Calculations on ScAlO3 [#161] with r2SCAN, of the electrons alone, at long wavelengths yield a refractive index of 1.976 and a double refraction of 0.058.

With r2SCAN+rVV10, we obtain for Zr2CTe2 [P-3m1] a width of the spectral range with hyperbolic behavior of 0.11 eV, a chroma C* of 14, a lightness in CIE L*a*b* colour space of 70, an a* (+ red, − green) of -2, a colour coordinate b* of 13 and a minimum plasma frequency over polarization directions of 1.35 eV.

With r2SCAN+rVV10, we obtain for Na2LiP [#63] a formation enthalpy of -0.51 eV per atom.

With r2SCAN+rVV10, averaged at 300 K, we obtain for Mg5SnSb2 [R-3m] an avg. mh* of 0.55 m₀.

With DFT (PBEsol), we obtain for L12 ZrAl3 a formation enthalpy of -0.48 eV per atom. As measured, ZrAl3 (D023 tetragonal (tI16), I4/mmm) has a formation enthalpy of -206.4 kJ/mol (298 K, solution calorimetry in liquid Al).

Calculations on BaSn [#221] with r2SCAN+rVV10 yield a solar absorptance αs (flat surface) of 37 % and a localized surface plasmon resonance quality factor −ε1/ε2 at 800 nm of 0.52.

Calculations on Li2TiTe3 [C2/m] (gap: HSE06, wavelength: 589, thickness: 500) with r2SCAN meta-GGA yield a calculated Kane parameter Ep for the transition across the lowest direct bandgap of 0.65 eV.

Calculations on LuThSe4 [#99] with optB86b-vdW yield a total magnetic moment per atom of 0.00 Bohr magnetons per atom.

Calculations on Lu2Fe2Ga [Immm] with r2SCAN meta-GGA yield a formation enthalpy of -0.18 eV per atom.

Calculations on LiP2 [P2/m] with r2SCAN meta-GGA yield an average volume per atom of 19.2 Å³/atom.

Calculations on RbAu3 [P6/mmm] with r2SCAN meta-GGA yield a ρ_calc of 9.34 g/cm³, an energy relative to competing phases of 59 meV atom⁻¹, an E_coh of 2.95 eV per atom and a N(EF) of 0.20 per eV per atom.

With r2SCAN meta-GGA, we obtain for RbKPdP2 [#63] a total magnetic moment per atom of 0.00 Bohr magnetons per atom.

Calculations on NaScTi2O6 [#31] with r2SCAN meta-GGA yield an electronic part of the relative permittivity at the r²SCAN level of 5.76.

Calculations on MgSe2O5 [Pbcn] with HSE06 hybrid DFT yield a calculated minimum vertical gap between the valence and conduction bands of 4.38 eV.

With r2SCAN meta-GGA, we obtain for SrPt2Si2 [#129] a solar absorptance αs (flat surface) of 35 %, a localized surface plasmon resonance quality factor −ε1/ε2 at 633 nm of 0.72, a R(633 nm) of 63 %, a light transmittance τv of a layer of thickness 10 nm under daylight illumination of 39 %, a reflectance contrast between polarisations at 633 nm of 16 points and an average interband ε2 from 800 to 2500 nm of 38.5.

With r2SCAN meta-GGA, we obtain for ZrAs2 [#129] a total magnetic moment per atom of 0.00 Bohr magnetons per atom.

Calculations on Th2Ir3Al9 [#63] with r2SCAN meta-GGA yield an average volume per atom of 17.1 Å³/atom.

Calculations on Na2PtSe2 [#36] with r2SCAN+rVV10 with independent particles and r2SCAN+rVV10's gap, where absorption reaches 1 per μm (remark: by direct transitions alone, 0.60 eV above the indirect gap) yield an absorption onset (α = 1 μm⁻¹) of 1.74 eV.

Calculations on Ba6P2NCl3 [C2/m] with HSE06 hybrid DFT yield a calculated Eg of 1.79 eV.

With linear response in PBEsol, we obtain for Sc2GeB2 [#187] a dimensionless e-ph coupling constant of 0.79.

Calculations on Ba3CaMoO7 [#11] (gap: G0W0, wavelength: 589, thickness: 500) with r2SCAN with independent particles and G0W0's gap, where absorption reaches 1 per μm yield an absorption onset (α = 1 μm⁻¹) of 3.96 eV.

Calculations on SnPo [#166] with r2SCAN+rVV10 yield a formation enthalpy of -0.15 eV per atom.

With r2SCAN meta-GGA, we obtain for LaBN [#63] an average volume per atom of 14.4 Å³/atom.

With r2SCAN meta-GGA, we obtain for Sc5Al3 [#193] a calculated Eg of 0.00 eV.

With r2SCAN meta-GGA, we obtain for cubic TaC a phonon-limited resistivity at 300 K along the most conductive direction (r2SCAN) of 19.22 micro-ohm cm, a r2SCAN electrical resistivity anisotropy ratio (max/min) of 1, a phonon contribution to the resistivity at 77 K (Ziman formula, r2SCAN meta-GGA) of 3.17 micro-ohm cm, a temperature coefficient of resistivity (TCR) due to electron-phonon scattering at 300 K of 0.39 % per K, an electron transport lifetime τtr at 300 K (Drude model, r2SCAN) of 3.6 fs and a r2SCAN plasma frequency of 8.44 eV. In experiments on it, the plasma energy is 7.9 eV (fit to optical phase data).

Calculations on LaAl2Si2 [P-3m1] with r2SCAN meta-GGA yield a phonon contribution to the resistivity at T = 300 K along the best-conducting axis of 14.79 micro-ohm cm.

Calculations on CoCuBe2 [#123] with r2SCAN meta-GGA yield a formation enthalpy of -0.18 eV per atom.

With phonons alone in r2SCAN, at 300 K, we obtain for Sc3As2Te [#164] an electronic mean free path ℓ at T = 300 K calculated with r²SCAN of 13.9 nm.

Calculations on CsRbPt [#194] with r2SCAN+rVV10 yield an average volume per atom of 34.1 Å³/atom.

With r2SCAN meta-GGA, we obtain for Sc3Ga5O12 [Ia-3d] an average volume per atom of 10.7 Å³/atom.

With r2SCAN meta-GGA, we obtain for Mo3Pt [P21/m] an average volume per atom of 15.4 Å³/atom. As measured, Mo3Pt (Pm-3n) has a volume of 15.50 Å³/atom (diffraction).

Calculations on SrBON [#14] with r2SCAN meta-GGA yield a calculated Eg of 3.90 eV.